Task: estimate the Meep, on r2SCAN+D4 with the gap of HSE06 result for Ga₄HfSe₆ (R3̄m, rhombohedral).
Answer: wire grid polarizer contrast ratio at 248 nm 50.1 dB and WGP transmittance at 248 nm 29 %

Task: estimate the DFT (r2SCAN) result for the (110) surface of YMgHf2N4 (Imma).
Answer: work function 1.7 eV

Q: What does DFT (r2SCAN) give for Li₂BaGa₂O₂N₂ (P4₂/m, tetragonal)?
A: The bulk modulus B is 106 GPa.

Q: What does DFT (r2SCAN) give for Tl₃Er₇In₆O₂₄ (R3̄, rhombohedral)?
A: The formation energy per atom is -2.5 eV per atom.

Q: What does TASK give for Y2ZnGaGeAsO2 (R3m)?
A: The calculated Eg^dir − Eg (TASK) is 0.39 eV.

Q: What does hybrid DFT (HSE06) give for CaScTaNbO₃N₃ (R3, rhombohedral)?
A: The high-frequency dielectric constant is 6.44, the frequency of the softest optical mode at the Brillouin-zone center is 132 cm⁻¹ and the highest Γ-point phonon frequency including LO–TO splitting is 968 cm⁻¹.

Q: What does DD-RSH-CAM with spin-orbit coupling give for 2H epsilon-gallium monoselenide?
A: The calculated lowest direct band-to-band transition energy minus band gap in DD-RSH-CAM is 0.06 eV.

Task: estimate the DFT (r2SCAN) result for the (10-12) surface of KTaO2F (P3121).
Answer: work function 2.7 eV

Q: What does MS2 give for KY₂BiAl₂Ti₂O₁₂ (P1, triclinic)?
A: The volume per atom is 11 A^3/atom.

Task: estimate the hybrid DFT (HSE06) result for silver antimony disulfide (Cm, monoclinic).
Answer: static k value 23

Task: estimate the DFT (r2SCAN) result for MnNi4Ga2Al (R-3m).
Answer: mass per unit volume 7.95 g/cm^3, energy above the convex hull of competing phases 20 meV per atom, cohesive energy (E_coh) 4.33 eV per atom and density of states at the Fermi level 0.46 per eV per atom

Q: What does DFT (r2SCAN) give for K₄In₃GaP₄ (Pm, monoclinic)?
A: The formation energy per atom is -0.5 eV per atom.

Task: estimate the r2SCAN+rVV10 result for AgTe (P3̄m1, trigonal).
Answer: mass per unit volume 7.15 g/cm^3, energy above the convex hull of competing phases 154 meV per atom, cohesive energy (E_coh) 2.74 eV per atom and density of states at the Fermi level 0.70 per eV per atom
In the lab, AgTe (empressite, Pnma) shows a density of 7.61 g/cm³.

Q: What does a calculation of effective masses (r2SCAN on HSE06's structure, without spin-orbit coupling) give for stannic pyrophosphate (P2₁/c, monoclinic)?
A: The electron effective mass for density of states calculations is 0.64 mₑ, the hole DOS mass is 7.45 mₑ, the average hole effective mass is 5.94 mₑ, the minimum CB to CB+1 separation ΔE_min around the CBM is 0.29 eV, the smallest principal value of the conduction-band effective mass tensor is 0.62 mₑ and the electron effective mass in the heaviest direction is 0.70 mₑ.

Q: What does revTPSS give for MgTcC2 (R-3m)?
A: The mass per unit volume is 5.87 g/cm^3 and the density of states at the Fermi level is 0.44 per eV per atom.

Q: What does r2SCANh give for NdTiTaO₆ (Pna2₁, orthorhombic)?
A: The mass per unit volume is 7.10 g/cm^3 and the energy above the convex hull of competing phases is -17 meV per atom.

Q: What does DFT (r2SCAN) give for Co9Al7 (Pm-3m)?
A: The volume per atom is 11 A^3/atom.

Q: What does isotropic Eliashberg theory in r2SCAN give for BaAlGe (P6₃/mmc, hexagonal) (spin-orbit: if heavy)?
A: The superconducting transition temperature from isotropic Eliashberg theory is 7.8 K.
Measurements on BaAlGe (P-6m2) find a superconducting temperature of 6.3 K (by magnetic susceptibility, on a pressed powder).

Task: estimate the r2SCAN+rVV10 result for Cs₂HgSbCl₆ (Fm3̄m, cubic).
Answer: volume per atom 32 A^3/atom

Q: What does DFT (r2SCAN) give for Fe₈Co₃Cu (P4/mmm, tetragonal)?
A: The modulus of elasticity in shear is 90 GPa and the tensile modulus is 233 GPa.

Task: estimate the HSE06+D3 result for W₅Te₂Se₂S₆ (P6̄, hexagonal).
Answer: formation energy per atom -0.7 eV per atom

Q: What does r2SCAN+rVV10 give for Pb₃Ge₁₀Te₁₀S₃ (R3, rhombohedral)?
A: The volume per atom is 28 A^3/atom.

Task: estimate the a constant relaxation time in r2SCAN with spin-orbit coupling result for marcasite ferrous disulfide (temperature: 600, doping: 21).
Answer: n-type Seebeck coefficient S (CRTA, n = 10²¹ cm⁻³, T = 600 K) -243 μV/K and S (p-type, 10²¹ cm⁻³, 600 K, constant τ) 216 μV/K

Q: What does full matrix elements in PBEsol, on HSE06's bands give for Ga₄Si₂As₂TeSe₃ (P3m1, trigonal) (carriers: holes)?
A: The μp (full-matrix-element calculation) is 190 cm²/(V s).

Task: estimate the DFT (r2SCAN) result for the (112̄6) RbPbNb₃MoO₁₂ surface (R3m, rhombohedral) (remark: perhaps lowered by a distortion).
Answer: surface energy σ 0.5 J/m2

Q: What does DFT (r2SCAN) give for Pd5CuBe3 (I4mm) (spin-orbit: if heavy)?
A: The lowest principal value of ρe-ph at 300 K from r2SCAN with any correction for spin-orbit interaction is 4.60 μΩ cm, the resistivity along the most resistive direction divided by that along the least resistive (r²SCAN, any spin-orbit correction included) is 1.58, the phonon-limited resistivity at 77 K from the Ziman formula (r2SCAN, including any spin-orbit correction) is 0.68 μΩ cm, the (1/ρ)(dρ/dT) of the phonon-limited resistivity at 300 K in r2SCAN with any SOC correction is 0.394 % per K, the τ_Drude(300 K) is 24.5 fs and the unscreened plasma frequency ωp from the r²SCAN functional is 6.17 eV.

Task: estimate the r2SCAN+rVV10 result for La₂GeTe (R3̄m, rhombohedral).
Answer: modulus of elasticity in shear 34 GPa and tensile modulus 85 GPa

Task: estimate the DFT (r2SCAN) result for pentaniobium trisilicide (I4/mcm, tetragonal).
Answer: vF (rms) 4.78 10⁵ m/s, Drude plasma frequency for E ∥ a 3.63 eV, b-axis plasma frequency 3.63 eV and intraband plasma frequency for c-axis polarisation 3.74 eV

Task: estimate the G0W0 from r2SCAN result for CsLiBe₂I₃BrCl₂ (C2, monoclinic).
Answer: G0W0-corrected r2SCAN minimum direct band gap 6.79 eV and difference between the direct and fundamental band gaps (G0W0 from r2SCAN) 0.15 eV

Q: What does DFT (r2SCAN) give for Cr3Ga (Fm-3m)?
A: The modulus of elasticity in shear is 98 GPa and the tensile modulus is 228 GPa.

Task: estimate the hybrid DFT (HSE06) result for lead niobate (P3̄1c, trigonal).
Answer: calculated minimum direct band gap 4.12 eV

Q: What does r2SCAN+rVV10 give for the (031) Y₂BiTe₄ surface (Imma, orthorhombic)?
A: The surface energy σ is 0.5 J/m2.